Computed values

Compound, Symmetry, System, Theory, Remark, Calculated smallest valence-to-conduction band gap at the same k-point [eV], measured
scheelite LuVO₄, -, -, DFT-r2SCAN, -, 2.943, LuVO4 (I41/amd): band gap 3.8 eV (single crystal)
TaMoSe₄, "Cm, No. 8", "sheet, 2 ML", r²SCAN+SOC, doubtful: the gap is so narrow that the bands may be crossed or inverted, 0.066, -
CsAuTeSe2, C2/c, "(001) surface, 3.6 Å film", DFT-HSE06, -, 2.677, -
MgCuP, "P6̄2m, No. 189", "(101̄0) face, thickness t = 21.7 Å", r²SCAN+rVV10, doubtful: the gap is so narrow that the bands may be crossed or inverted, 0.124, -
Mg₅ZnO₆, "P4̄m2, No. 115", "(110) face, thickness t = 11.9 Å", DFT-HSE06, -, 3.637, -
Ga₂AlNP₂, "I4̄m2, No. 119", "(100) face, thickness t = 5.5 Å", DFT-PBEsol, -, 0.496, -
Sr₃SSe₂, "P3̄m1, No. 164", "(112̄0) face, thickness t = 10.8 Å", HISS, -, 2.936, -
RbKAu₂, "Amm2, No. 38", -, DFT-HSE06, doubtful, 0.349, -
CsICl6, R-3m, "(11-20) surface, 10.0 Å film", DFT-PBEsol, -, 2.207, -
BaSe3, Cmcm, "(001) surface, 5.8 Å film", DFT-PBEsol, -, 0.769, "bulk BaSe3 (P-421m): smallest direct gap 1.7 eV (powder, optical absorption edge)"
Cs₂AgAuTe₂, "P6̄m2, No. 187", -, HSE12, -, 0.498, -
Mg₂AgAlS₄, "I4̄2m, No. 121", -, DFT-PBEsol, -, 2.456, -